{"compound": "Ca₂NCl", "space_group": "P3̄m1, no. 164", "method": "PBE+D3(BJ)", "calculated band gap [eV]": 2.17}
{"compound": "LuScTa₂O₈", "space_group": "P2, no. 3", "method": "HSE03", "calculated band gap [eV]": 5.49}
{"compound": "SrSnO₃", "space_group": "Pm3̄m, no. 221", "system": "in the unit cell of SrTiO₃", "measured": "SrSnO3 (Pnma): optical gap = 3.88 eV (298 K, direct allowed, undoped sample, UV-visible absorption)", "method": "GW (G0W0 from LDA)", "calculated band gap [eV]": 4.78}
{"compound": "Cs2PdC2", "space_group": "P-3m1", "method": "GW (G0W0 from LDA)", "calculated band gap [eV]": 2.35}
{"compound": "HfSi3O8", "space_group": "C2/m", "method": "GW (G0W0 from PBE)", "calculated band gap [eV]": 5.57}
{"compound": "antifluorite Na₂O", "method": "DFT (PBEsol)", "calculated band gap [eV]": 1.94}
{"compound": "Bi₂SbSe₃", "space_group": "P3m1, no. 156", "system": "ε_biax = +1% in the (0001) plane", "method": "PBE+D3(BJ)", "calculated band gap [eV]": 0.00}
{"compound": "WMoS₄", "space_group": "P3̄m1, no. 164", "measured": "WMoS4 (alloy, P63/mmc): band gap = 1.4 eV (photoluminescence at ambient conditions)", "method": "DFT (LDA)", "calculated band gap [eV]": 0.71}
{"compound": "GaAl₄P₃As₂", "space_group": "Imm2, no. 44", "system": "ε_biax = +3% in the (001) plane", "method": "rSCAN", "calculated band gap [eV]": 1.58}
{"compound": "Mg2ZnO3", "space_group": "P-6m2", "system": "+1% biaxial strain in the (0001) plane, other dimensions held", "method": "mBJ", "calculated band gap [eV]": 3.80}
{"compound": "Ga₂AlP₂As", "space_group": "Imm2, no. 44", "method": "DFT (PBEsol)", "calculated band gap [eV]": 1.38}
{"compound": "cubic PbHfO3", "space_group": "Pm-3m", "measured": "PbHfO3 (perovskite, Pbam): band gap = 3.4 eV (optical measurement)", "method": "hybrid DFT (HSE06)", "calculated band gap [eV]": 3.53}